Computed values

Compound & Symmetry & System & Functional & Remark & Result & experiment \\
\hline
Ba1 F4 Ge1 & P4/mmm & - & PBEsol & - & crystal density 4.892 g/cm³; average nearest-neighbor distance 2.451 Å; a-axis lattice constant 4.069 Å; unit cell dimension c 5.863 Å; ⟨d⟩ from the Ge site to its 8 NNs 2.421 Å & - \\
As1 La1 O1 Zn1 & R-3m & - & PBEsol & - & C13 51.02 GPa; C33 162.7 GPa; C44 36.03 GPa; isotropic Poisson ratio (VRH) 0.287; polycrystalline longitudinal elastic wave velocity v$_{l}$ 4.855 km/s; S-wave velocity of the polycrystalline material 2.654 km/s & - \\
Ag1 Cu1 Hg1 Sn1 Te4 & I-4 & 6 GPa & PET-OMAD-S (machine-learned potential) & without LO-TO splitting & highest-frequency Γ mode without LO–TO splitting 227 cm^-1 & - \\
alpha-quartz GeO2 & P3121 & -3% biaxial strain in the (0001) plane & PET-OMAD-S (machine-learned potential) & - & cell volume per atom 13 A^3/atom & unstrained GeO2 (P3121): volume = 13.54 Å³/atom (298 K, diffraction) \\
Hf1 Ru2 Si2 & I4/mmm & - & PBEsol & - & density of states within about 0.2 eV of the Fermi energy 0.362 states/eV per atom; arithmetic mean of the Voigt and Reuss shear moduli 84.03 GPa; Young's modulus E in the Hill approximation 222.4 GPa; C11 314.4 GPa; C12 164.8 GPa; C13 149.0 GPa & - \\
Cu3Sc3SiSe8 & P-4 & - & PET-OMAD-S (machine-learned potential) & - & cell volume per atom 24 A^3/atom & - \\
CaMg3C8 & Immm & - & MGGAC & - & electron effective mass m* 0.46 m_e & - \\
Pb4CGe3 & P-4m2 & - & r2SCAN+rVV10+SOC & - & density of states within about 0.2 eV of the Fermi energy 0.175 states/eV per atom & - \\